Crystal	Space group	Case	experiment	Method	Result
ScVO4	P2/c	-	ScVO4 (I41/amd): volume 11.72 Å³/atom (diffraction)	DFT-r2SCAN	average volume per atom 10.3 Å^3/atom
macedonite (lead titanate)	-	under +1.5% shear between [001] and [100]	-	DFT-r2SCAN	⟨dNN⟩ 1.978 Å; shortest Pb nearest-neighbour distance 2.468 Å; maximum first-shell bond length around lead 2.841 Å
ordered Cd0.5Mg0.5S0.25Te0.5Se0.25	#38	-	-	DFT-r2SCAN	average volume per atom 29.8 Å^3/atom
Hg4 Mg1 Se1 Te5 Zn1	#8	-	-	HISS	conduction-band effective mass 0.07 m₀
Cd1 F6 Si1	#148	-	-	DFT-r2SCAN	average volume per atom 12.3 Å^3/atom
potassium diiodoaurate (KAuI2)	#12	-	-	DFT-r2SCAN	average volume per atom 42.9 Å^3/atom
ordered Pb2ZnS1.5Se1.5	#12	-	-	DFT-r2SCAN	calculated min. direct gap 1.016 eV
intermetallic Sr8RuIr3	#221	-1% uniaxial strain parallel to [111]	-	TM	average volume per atom 31.1 Å^3/atom
intermetallic SrAg2GaAl	#44	-	-	BEEF-vdW	DOS near EF (about ±0.2 eV) 0.432 states/eV per atom
ordered In0.4Al0.6As	#119	-	-	DFT-r2SCAN	length of lattice vector a 4.130 Å; unit-cell edge length c 29.24 Å; D_calc 4.562 g/cc; ⟨dNN⟩ 2.501 Å
Hf1 S3 Se3 Sn2	#156	-	-	rVV10	enthalpy of formation -0.75 eV atom⁻¹
calcium gold gallium germanide CaAu2GaGe	#107	-	-	SG4	enthalpy of formation -0.51 eV atom⁻¹